Calculated properties

| crystal | symmetry | case | measured | functional | remark | result |
|---|---|---|---|---|---|---|
| L12 Pt3In | - | - | - | PBEsol+SOC | - | density of states within about 0.2 eV of the Fermi energy 0.697 states/eV per atom; average electron speed at the Fermi level 3.461 10⁵ m/s |
| ZrCl4 | No. 13 | +2.4% uniaxial strain along [100] | unstrained ZrCl4 (P2/c): volume 27.82 Å³/atom (diffraction) | PBE+D3(BJ) | - | mean atomic volume 28 Å³ per atom |
| beta-SbO2 | - | - | SbO2 (Pna21): band gap 3.26 eV (powder, UV-vis absorption at room temperature) | hybrid DFT (HSE06) | - | calculated smallest direct gap 3.518 eV |
| InGa2ScN4 | No. 111 | +2% uniaxial strain along [100] | - | GFN1-xTB (tight binding) | - | mean atomic volume 12 Å³ per atom |
| K5AuPBi | No. 186 | - | - | DFT (PBE) | doubtful | directional harmonic mean hole mass ⟨1/mh*⟩⁻¹ 1.848 m_e |
| Pb2ZrTiO6 | No. 99 | - | - | GLLB-SC | doubtful | conduction-band effective mass 1.09 m_e |
| Ti4Ta3VC8 | No. 12 | -1.2% uniaxial strain along [001] | - | rVV10 | - | calculated VBM–CBM gap 0.0 eV |
| GeSi7C8 | No. 156 | - | - | DFT (PBEsol) | - | conduction-band effective mass 0.35 m_e |
| Ga4Al2N3As3 | No. 156 | -3% biaxial strain in the (0001) plane, other dimensions held | - | DFT (LDA) | - | density of states within about 0.4 eV of the Fermi energy 0.115 states/eV per atom; strain energy per atom 22.36 meV atom⁻¹; ⟨σ∥⟩ (tension positive) -7.881 GPa |
| Mg2ZnO3 | No. 164 | -3.6% uniaxial strain along [0001], other dimensions held | - | SevenNet-l3i5+D3(BJ) (machine-learned potential) | - | strain energy per atom 11.40 meV atom⁻¹; uniaxial stress (+ tensile, − compressive) -10.90 GPa |
| TiSiO4 | No. 65 | - | - | DFT (PBEsol) | doubtful | lowest ω_opt(Γ) (< 0 if imaginary) 91.70 cm^-1; average high-frequency dielectric constant 5.740; static refractive index n(0) averaged over directions 2.396 |
| ZrSiC2 | P63mc | +3% biaxial strain in the (0001) plane, other dimensions held | - | DFT (PBEsol) | - | lowest ω_opt(Γ) (< 0 if imaginary) 43.50 cm^-1 |
| PtZn | No. 166 | - | PtZn (P4/mmm): volume 14.40 Å³/atom (diffraction) | DFT (r2SCAN) | - | mean atomic volume 15 Å³ per atom |
| Ga5AlAs6 | No. 146 | - | - | PET-OMat-S (machine-learned potential) | - | Hill shear modulus 38.35 GPa; Young's modulus (Voigt–Reuss–Hill average) 94.80 GPa; C11 115.2 GPa; C12 39.58 GPa; C13 23.60 GPa; C33 134.6 GPa |
| SrFe9As3P2 | No. 194 | - | - | DFT (PBE) | - | E_form -0.3 eV per atom |
| SnSi3S8 | No. 5 | - | - | PW91 | - | calculated smallest direct gap 2.273 eV |